When Y2ScAlO6 (space group R-3) is calculated with r²SCAN, the lattice constant a is 5.482 Å and the lattice constant c is 13.08 Å.

We ran r²SCAN on the point defect Cd_In in wurtzite InN (space group P63mc) (x_Cd = 5.56%) and found that its lattice constant a is 3.552 Å, its lattice constant c is 5.743 Å, its mean distance from the doped site to its 4 nearest neighbours is 2.252 Å and its change in volume per atom is 0.321 %.

We ran r²SCAN on GaIn3P3As (space group P1) and found that its lattice constant a is 4.124 Å, its lattice constant b is 7.148 Å, its lattice constant c is 7.918 Å, its density is 4.837 g/cm³, its mean distance to the nearest neighbour is 2.473 Å and its mean distance from In to its 4 nearest neighbours is 2.562 Å.

When the point defect Ti_Sc in AlSc2N3 (space group Immm) (sublattice concentration 1/10) is calculated with PBEsol, the lattice constant a is 3.044 Å, the lattice constant b is 4.391 Å, the lattice constant c is 9.120 Å, the mean distance from the doped site to its 6 nearest neighbours is 2.125 Å and the change in volume per atom is -1.578 %.

When the point defect Cd_In (site 1 of 2) in ordered Ga0.5In0.5As (space group P3m1) (sublattice concentration 1/8) is calculated with LDA, the lattice constant a is 4.080 Å, the lattice constant c is 13.62 Å, the mean distance from the doped site to its 4 nearest neighbours is 2.542 Å and the change in volume per atom is -0.563 %.

We ran PBEsol on ordered W0.5Mo0.5Si2 (space group Cmmm) and found that its lattice constant a is 4.522 Å, its lattice constant b is 7.821 Å, its lattice constant c is 4.524 Å, its density is 8.139 g/cm³, its mean distance to the nearest neighbour is 2.591 Å and its shortest distance between two atoms is 2.583 Å.

In experiments on Cu2O (Pn-3m), a = 4.267 Å (cubic cuprite, powder X-ray diffraction) and the density is 5.9 g/cm³ (cuprite). We ran PBE on cuprite Cu2O and found that its lattice constant a is 4.322 Å, its density is 5.888 g/cm³, its mean distance to the nearest neighbour is 1.871 Å and its shortest distance between two atoms is 1.871 Å.

When NiRuSi2 (space group P4/mmm) is calculated with PBEsol, the lattice constant a is 2.909 Å, the lattice constant c is 5.514 Å, the density is 7.685 g/cm³, the mean distance to the nearest neighbour is 2.454 Å and the shortest distance between two atoms is 2.431 Å.

In experiments on MoC (phase not stated), the density is 9159 kg/m³. We ran PBEsol on MoC (space group F-43m) and found that its lattice constant a is 4.647 Å, its density is 7.146 g/cm³, its mean distance to the nearest neighbour is 2.012 Å and its shortest distance between two atoms is 2.012 Å.

Experimentally, Pt2V (Immm) has a = 2.73, b = 3.8, c = 8.323 Å (diffraction, on the paper's own axes). We ran PBE on MoPt2-type Pt2V and found that its lattice constant a is 2.744 Å, its lattice constant b is 3.826 Å, its lattice constant c is 8.412 Å, its density is 16.59 g/cm³, its mean distance to the nearest neighbour is 2.707 Å and its shortest distance between two atoms is 2.703 Å.

When the point defect I_Te (next to 3 In) in GaIn3Te2Se2 (space group P3m1) (x_I = 12.5%) is calculated with PBE+D3(BJ), the lattice constant a is 4.107 Å, the lattice constant c is 16.98 Å, the mean distance from the doped site to its 3 nearest neighbours is 2.975 Å and the change in volume per atom is 0.708 %.

When In substituting for Cu in CuO (space group P42/mmc) (1 in 16) is calculated with PBE, the lattice constant a is 2.976 Å, the lattice constant c is 5.218 Å, the mean distance from the doped site to its 4 nearest neighbours is 2.142 Å and the change in volume per atom is 2.721 %.

We ran PBEsol on Pt substituting for Ni in B2 NiMn (space group Pm-3m) (6.25% Pt) and found that its lattice constant a is 2.884 Å, its mean distance from the doped site to its 8 nearest neighbours is 2.562 Å and its change in volume per atom is 1.494 %.

When the point defect Sb_Te in AuNaTe (space group P63/mmc) (sublattice concentration 1/8) is calculated with PBEsol, the lattice constant a is 4.606 Å, the lattice constant c is 8.552 Å, the mean distance from the doped site to its 3 nearest neighbours is 2.608 Å and the change in volume per atom is 0.732 %.

We ran PBE on ordered W0.8Mo0.2N (space group P-6m2) and found that its lattice constant a is 2.871 Å and its lattice constant c is 14.50 Å.

Measurements on Bi2Se3 (Pnma) find a = 11.83, b = 4.09, c = 11.62 Å (diffraction, on the paper's own axes). Measurements on Bi2Se3 (tetradymite, R-3m) find a density of 7.51 g/cm³. We ran r2SCAN+D3(BJ) on orthorhombic Bi2Se3 (space group Pnma) and found that its lattice constant a is 11.97 Å, its lattice constant b is 4.118 Å, its lattice constant c is 11.53 Å, its density is 7.654 g/cm³, its mean distance to the nearest neighbour is 2.776 Å and its mean spacing of the layers is 5.983 Å.

Experimentally, Co2SrP2 (I4/mmm) has a = 3.776, c = 11.625 Å (synchrotron powder X-ray diffraction at 10 K). We ran PBEsol on ThCr2Si2-type Co2SrP2 and found that its lattice constant a is 3.739 Å, its lattice constant c is 11.44 Å, its density is 5.552 g/cm³, its mean distance to the nearest neighbour is 2.386 Å and its shortest distance between two atoms is 2.196 Å.

When InScSe3 (space group P3m1) is calculated with r2SCAN+D3(BJ), the lattice constant a is 3.992 Å, the lattice constant c is 9.656 Å, the density is 4.944 g/cm³, the mean distance to the nearest neighbour is 2.593 Å and the mean spacing of the layers is 9.656 Å.

When Zr3TiN4 (space group Pmmm) is calculated with PBE, the lattice constant a is 3.198 Å, the lattice constant b is 4.529 Å and the lattice constant c is 6.394 Å.

When Si substituting for Ge in MnP-type PdGe (space group Pnma) (6.25% Si) is calculated with r²SCAN, the lattice constant a is 5.779 Å, the lattice constant b is 3.536 Å, the lattice constant c is 6.286 Å, the mean distance from the doped site to its 8 nearest neighbours is 2.615 Å and the change in volume per atom is -0.520 %.

We ran PBE on the point defect Mn_Si (next to 3 Ge and 1 Si) in ordered Sn0.125Si0.375Ge0.5 (space group P3m1) (sublattice concentration 1/12) and found that its lattice constant a is 4.066 Å, its lattice constant c is 13.37 Å, its mean distance from the doped site to its 4 nearest neighbours is 2.435 Å and its change in volume per atom is 0.255 %.

As measured, ZrBaO3 (Pm-3m) has a = 4.193 Å (cubic perovskite). When cubic perovskite ZrBaO3 is calculated with PBEsol, the lattice constant a is 4.182 Å.

We ran r²SCAN on ZnHgS2 (space group Cm) and found that its lattice constant a is 6.909 Å, its lattice constant b is 11.98 Å, its lattice constant c is 6.544 Å, its density is 6.071 g/cm³, its mean distance to the nearest neighbour is 2.389 Å and its β of the conventional cell is 90.03 °.

We ran PBEsol on the point defect Al_Cr in CrMo3N4 (space group P-3m1) (sublattice concentration 1/4) and found that its lattice constant a is 2.816 Å, its lattice constant c is 10.95 Å, its mean distance from the doped site to its 6 nearest neighbours is 2.035 Å and its change in volume per atom is 0.308 %.